{"compound": "rock-salt columbium carbide(001)", "system": "9.0 Å film", "experiment": "NbC (Fm-3m): mean surface energy 2.35 J/m²", "method": "GGA-PBE", "specific surface energy [J/m²]": 1.4}
{"compound": "orthorhombic NiPtSi2", "space_group": "Pmn21", "method": "GGA-PBE", "lattice parameter a [Å]": 3.514, "b [Å]": 5.405, "lattice constant c [Å]": 5.848, "crystallographic density D_x [g/cm3]": 9.267, "average distance from each atom to its closest neighbor [Å]": 2.366, "closest atom–atom distance [Å]": 2.361}
{"compound": "rhombohedral SnPbSSe(11-20)", "space_group": "R3m", "system": "8.4 Å film", "method": "HSEsol", "conduction band minimum below the vacuum level [eV]": 3.4}
{"compound": "MoSeTe", "space_group": "P-6m2", "system": "Sb substituting for Te, 1 in 8", "method": "optB88-vdW", "remark": "doubtful: it includes the strain energy of another functional's geometry", "energy of substitution [eV]": 1.2}
{"compound": "Ga2PSb", "space_group": "R3m", "system": "Hg substituting for Ga (next to 1 P and 3 Sb), 1 in 16", "method": "GGA-PBE", "calculated energy of the lowest unoccupied state relative to the highest occupied state [eV]": 0.000}
{"compound": "rhombohedral gallium(III) fluoride", "experiment": "volume 11.77 Å³/atom (293 K, diffraction)", "method": "DFT-LDA", "volume [Å³/atom]": 11}
{"compound": "In2AsP", "space_group": "P-4m2", "system": "neutral In-on-P antisite, 32-atom cell, from the pure elements", "method": "PET-OMat-S (machine-learned potential)", "ΔE_f [eV]": 2.0}
{"compound": "Al5InP3As3", "space_group": "Pm", "method": "GFN1-xTB (tight binding)", "volume [Å³/atom]": 22}
{"compound": "rhombohedral NbTaLi2O6", "space_group": "R3", "system": "Zn_Li (site 1 of 2), 1 in 8", "method": "SCAN", "remark": "doubtful: it includes the strain energy of another functional's geometry", "energy of substitution [eV]": 3.1}
{"compound": "rhombohedral CSi3(11-20)", "space_group": "R3m", "system": "10.0 Å film", "method": "MACE-MPA-0 (machine-learned potential)", "specific surface energy [J/m²]": 0.9}
{"compound": "Sc3InGaN5", "space_group": "Cm", "method": "GGA-PBEsol", "lattice parameter a [Å]": 10.48, "b [Å]": 3.160, "lattice constant c [Å]": 7.689}
{"compound": "trigonal SnZrS2Se2", "space_group": "P3m1", "system": "Br_S (next to 3 Sn), 1 in 8", "method": "PBE+D3(BJ)", "remark": "doubtful", "net spin magnetization integrated over the cell [μ_B]": 0.203, "largest atomic spin magnetic moment [μ_B]": 0.014}
{"compound": "tetragonal MoGeSi(110)", "space_group": "I4mm", "system": "6.9 Å film", "method": "rev-vdW-DF2", "remark": "doubtful: it includes the strain energy of another functional's geometry", "specific surface energy [J/m²]": 2.1}
{"compound": "orthorhombic ZnCaBaN2", "space_group": "Cmcm", "method": "DFT-LDA", "remark": "doubtful: the cell and its end members may not have kept one structure", "energy of mixing ΔE_mix (reference states: Ca2ZnN2 and Ba2ZnN2, both in space group I4/mmm) [meV/atom]": 88.81}
{"compound": "rhombohedral gallium sesquioxide (Ga2O3)", "space_group": "R-3", "experiment": "Ga2O3 (C2/m): volume 10.44 Å³/atom (273 K, diffraction)", "method": "GGA-PBEsol", "volume [Å³/atom]": 10}
{"compound": "tetragonal ZrHfSi2O8", "space_group": "I-4m2", "system": "Hf_Si^× (site 1 of 2), 36-atom cell", "method": "HSE06@PBE", "calculated largest energy gap near the Fermi level [eV]": 6.891, "calculated energy of the lowest unoccupied state relative to the highest occupied state [eV]": 6.891}
{"compound": "trigonal GaInNAs(11-20)", "space_group": "P3m1", "system": "3.8 Å film", "method": "PBE+D3(BJ)", "VBM depth below vacuum [eV]": 5.3}
{"compound": "1T-stannic selenide", "space_group": "P-3m1", "system": "ultrathin sheet, 1 layer", "experiment": "bulk SnSe2 (P-3m1): band gap 1.02 eV", "method": "PBE+D3(BJ)", "calculated band gap [eV]": 0.8}
{"compound": "zinc-blende mercury(II) sulfide(110)", "system": "10.4 Å film", "experiment": "HgS (phase not stated): ionisation energy 5.9 eV (photoelectric threshold)", "method": "PW91", "VBM depth below vacuum [eV]": 5.4}
{"compound": "monoclinic molybdenum(IV) selenide (MoSe2)", "space_group": "Cm", "experiment": "MoSe2 (P63/mmc): band gap 1.1 eV (n-type)", "method": "DFT-LDA", "calculated band gap [eV]": 0.7}
{"compound": "BNbO4", "space_group": "I41/amd", "system": "neutral O interstitial, 36-atom cell, from the pure elements", "method": "GGA-PBEsol", "ΔE_f [eV]": 3.1}
{"compound": "trigonal MoWSe3Te", "space_group": "P3m1", "method": "HSE03", "remark": "doubtful: the step to a band edge, which was taken from another method's bands, may not hold here", "calculated largest energy gap near the Fermi level [eV]": 1.024, "calculated energy of the lowest unoccupied state relative to the highest occupied state [eV]": 1.024}
{"compound": "rhombohedral SnAl2PbO6", "space_group": "R3", "system": "V_Al^× (site 2 of 2), 40-atom cell", "method": "GGA-PBEsol", "net spin magnetization integrated over the cell [μ_B]": 0.926, "largest atomic spin magnetic moment [μ_B]": 0.074}
{"compound": "Sn2ZrS6", "system": "ultrathin sheet", "method": "GGA-PBEsol", "VBM depth below vacuum [eV]": 6.6}